First-principles data

When trigonal PtGeSb2Te5 [#156] ((0001)-plane biaxial strain: +0.75%) is calculated with rev-vdW-DF2, the electronic density of states near the Fermi level (within about 0.2 eV) is 0.682 states/eV per atom, the total energy per atom referenced to zero strain is 0.770 meV atom⁻¹ and the average in-plane stress (σxx + σyy)/2 (tensile > 0) is 0.434 GPa. We ran vdW-DF2 on monoclinic BaBiO3 [C2/m] (remark: doubtful) and found that its electronic density of states near the Fermi level (within about 0.2 eV) is 0.132 states/eV per atom. When orthorhombic Zn3CdO4 [#38] is calculated with TPSS, the average electron effective mass is 0.11 m₀. When orthorhombic Cu2LiF5 [#63] (+1.2% [001] uniaxial strain) is calculated with MACE-MPA-0 (machine-learned potential), the volume per atom is 12.9 Å³ per atom. We ran GFN1-xTB (tight binding) on SiGe [Imm2] (-1.5% biaxial strain in the (100) plane) and found that its lowest optical phonon frequency at Γ (imaginary shown as negative) is 78.35 cm^-1. We ran r2SCAN on rhombohedral AlLa2ScO6 [#146] and found that its orientationally averaged effective hole mass (harmonic average) is 1.894 m₀. In experiments on GeO2 (phase not stated), the formation enthalpy is -538 kJ/mol (298 K). When β-quartz GeO2 [#180] is calculated with PBE+D3(BJ) (remark: doubtful: it includes the strain energy of another functional's geometry), the E_form is -1.57 eV per atom. When full-Heusler Ru2AlTi is calculated with PBE, the density is 8.158 g/cm^3, the average nearest-neighbor distance is 2.636 angstrom, the unit-cell parameter a is 6.087 angstrom and the mean distance between the aluminum site and the 8 closest atoms is 2.636 angstrom. We ran PBE+U on hexagonal Co3FeGdB [#191] and found that its highest spin moment of any atom is 7.010 μ_B. When tetragonal PbBaO2 [#123] is calculated with PBE, the density is 7.753 g/cm^3, the average nearest-neighbor distance is 2.703 angstrom, the unit-cell parameter a is 3.863 angstrom, the lattice parameter c is 5.405 angstrom and the mean distance between the lead site and the 6 closest atoms is 2.722 angstrom. We ran LDA on cubic SnTiBa2O6 [#225] (P = 4 GPa) and found that its calculated band gap is 3.11 eV. Experiment gives unstrained Fe2MoB4 (Immm) a volume of 8.47 Å³/atom (diffraction). We ran PET-OMat-S (machine-learned potential) on orthorhombic Fe2MoB4 [#71] ((100)-plane biaxial strain: +1.5%) and found that its volume per atom is 8.5 Å³ per atom. When tetragonal AlCo2Nb [#123] is calculated with MACE-MPA-0 (machine-learned potential) (remark: without LO-TO splitting), the highest phonon wavenumber at q = 0 (without LO–TO splitting) is 318 cm^-1. When Hf8C3N3 [Cm] (Cm order with 50% unlike pairs) is calculated with MS2 (remark: doubtful: it includes the strain energy of another functional's geometry), the E_form is -1.22 eV per atom. When Ru2Co3Si10 [I4/mmm] is calculated with PBE, the E_form is -0.31 eV per atom. We ran SevenNet-l3i5 (machine-learned potential) on rhombohedral Pb3Si3N8 [#146] and found that its Hill shear modulus is 38.08 GPa, its Young's modulus (Voigt–Reuss–Hill average) is 105.0 GPa, its elastic stiffness constant C11 is 187.3 GPa, its elastic stiffness constant C12 is 101.0 GPa, its elastic stiffness constant C13 is 128.5 GPa and its elastic stiffness constant C33 is 213.5 GPa. When rhombohedral Si5C4Ge [#160] is calculated with PET-MAD-S 1.6 (machine-learned potential), the elastic stiffness constant C11 is 318.5 GPa, the elastic stiffness constant C12 is 86.63 GPa, the elastic stiffness constant C13 is 1.28 GPa, the elastic stiffness constant C33 is 102.4 GPa and the elastic stiffness constant C44 is -27.74 GPa. When monoclinic SiSn [#15] ((001)-plane biaxial strain: -1%) is calculated with HSE06, the calculated band gap is 0.92 eV. In the lab, unstrained Al4C3 (R-3m) shows a band gap of 3.0 eV (approximate value). We ran HSE06@PBE on rhombohedral Al4C3 ((0001)-plane biaxial strain: -0.8%) and found that its calculated band gap is 2.26 eV. We ran SevenNet-l3i5 (machine-learned potential) on Ca2TiMnO6 [Fm-3m] (remark: not the ground state) and found that its volume per atom is 11.3 Å³ per atom. Experimentally, unstrained GaP (zinc blende, F-43m) has a highest zone-centre phonon of 367 cm⁻¹ (Raman spectroscopy). When zinc-blende GaP [F-43m] (-2% uniaxial strain along [110]) is calculated with PBEsol (remark: without LO-TO splitting), the highest phonon wavenumber at q = 0 (without LO–TO splitting) is 363 cm^-1. When MgCd2ZnTe4 [P3m1] is calculated with PBEsol, the ΘD (elastic) is 172.4 K. When orthorhombic Ni2Ge [#62] ((010)-plane biaxial strain: -0.75%) is calculated with CHGNet 0.3.0 (machine-learned potential), the total energy per atom referenced to zero strain is 0.401 meV atom⁻¹ and the average in-plane stress (σxx + σyy)/2 (tensile > 0) is -0.682 GPa. We ran PBE on rhombohedral HfSSe [#160] (uniaxial ε_[1-100] = +2%, ε⊥ = 0) and found that its average electron effective mass is 0.29 m₀.